[DFT-r2SCAN] InZnEu (space group #62): largest atomic moment = 6.85 μB, magnetisation = 0.00 T, size of the spin polarisation at Fermi level = 0.00 %, lead of parallel spins over the best other order = -7 meV per magnetic atom [experimental value: InZnEu (alloy, Imma): saturation moment per atom = 2.333 μB (in a saturating field, 5 K, magnetisation)]
[DFT-r2SCAN] AlGaHgSiAs₄ (120) (space group #16): surface energy = 0.65 J/m2
[DFT-r2SCAN] GaBa₂PSe₂ (013) (space group #62): ionization potential = 3.79 eV
[DFT (LDA)] half-Heusler PtTiSb: density = 10.44 g/cm³, energy above competing phases = 135 meV/atom, states at Fermi level = 1.12 per eV per atom
[DFT-r2SCAN] BeTm₂B₃C₂ (space group #26): share of the positive part of the expansion at 300 K that modes with a negative Grüneisen parameter cancel, by r2SCAN = 0.00 %, mean linear thermal expansion at 300 K in the full quasi-harmonic approximation by r2SCAN = 6.8 10⁻⁶/K
[r²SCAN+U] Cs₆Ni₅O₁₁ (space group #2) (remark: the magnetic order is undecided): largest atomic moment = 0.81 μB, magnetisation = 0.10 T, lead of parallel spins over the best other order = 0.0 meV per magnetic atom
[DFT-r2SCAN] Ba₂CdB₂O₆ (100) (space group #68): surface energy = 0.32 J/m2
[DFT-r2SCAN] Ga (elemental gallium) (space group #72), spin-restricted: formation energy = 0.11 eV/atom
[DFT-r2SCAN] Cu₂NaAsSe₄ (space group #121): volume = 23.6 Å³/atom
[DFT-r2SCAN] Sr2OBr2 (space group Ibam), (110) surface: surface energy = 0.35 J/m2
[DFT-r2SCAN] CuCo₂O₄ (copper cobaltite) (space group #141), (103) surface (remark: may be polar): surface energy = 1.56 J/m2
[r²SCAN, at 300 K with vibrations] AlSbO₄ (aluminium antimonate) (space group #65): volume at 300 K with vibrations by r2SCAN = 10.29 Å³ per atom